Formula  Space group  System  Theory  Remark  Result  experiment
chromium germanium carbide MAX phase  -  -  BEEF-vdW  -  Cr spin moment 0.97 μB  -
wurtzite indium nitride  P6₃mc  structure relaxed at the r²SCAN level  RPA  from fcc In  ΔHf -0.04 eV/atom  formation enthalpy -21 kJ/mol (wurtzite, 298 K)
Cs₂SnP₂Se₆  P2₁/c  -  AM05  -  mean atomic volume 34.9 Å3/atom  volume 32.97 Å³/atom (293 K, diffraction)
rocksalt lithium bromide  -  -  r2SCANh  -  theoretical minimum direct band gap 6.49 eV  band gap 7.9 eV
orthorhombic germanium monosulfide  -  lattice parameters and atomic positions from r2SCAN+rVV10  DD-RSH-CAM with spin-orbit coupling  -  theoretical minimum direct band gap 1.70 eV  smallest direct gap 1.59 eV (single crystal, 295 K, photoreflectance)
L12-ordered CoPt₃  -  -  BEEF-vdW  -  ΔHf -0.06 eV/atom  -
NaCl-type lanthanum phosphide  -  -  PBE0  -  theoretical minimum direct band gap 1.07 eV  -
CaB6  Pm-3m  -  optB88-vdW  -  aggregate shear modulus 85.1 GPa; isotropic Young's modulus 215 GPa; ν (polycrystalline) 0.264; C11 437 GPa; C12 9.9 GPa; C13 9.9 GPa  Young's modulus 451.11 GPa (293 K)
Mn2Mo3O8  P63mc  on the r2SCAN+U structure  HSE06 hybrid DFT  -  theoretical minimum direct band gap 2.64 eV  -
spinel magnesium chromite  -  -  DFT-LDA  in its own antiferromagnetic order  total magnetic moment per atom 0.00 μ_B/atom  -
alpha-titanium  P6₃/mmc  -  PBE0  -  mean atomic volume 17.2 Å3/atom  volume 17.64 Å³/atom (diffraction)
europium diselenide  I4/mcm  -  PBE0  -  ΔHf -1.50 eV/atom  -
Cs₂CdGe₃Se₈  P2₁2₁2₁  -  DFT-LDA  -  ΔHf -0.61 eV/atom  -
NaCl-type samarium monotelluride  -  4f in valence  HSEsol  -  Sm spin moment 5.92 μB  -
wolframite-type MgWO4  P2/c  -  r2SCAN+D3  -  aggregate shear modulus 70.3 GPa; isotropic Young's modulus 183 GPa; ν (polycrystalline) 0.302; C11 237 GPa; C12 107 GPa; C13 107 GPa  -
ZnTe  F-43m  -  PBEsol, Reuss's bound at 300 K, on the crystal relaxed again in that  -  bulk elastic modulus 49 GPa  bulk modulus 51 GPa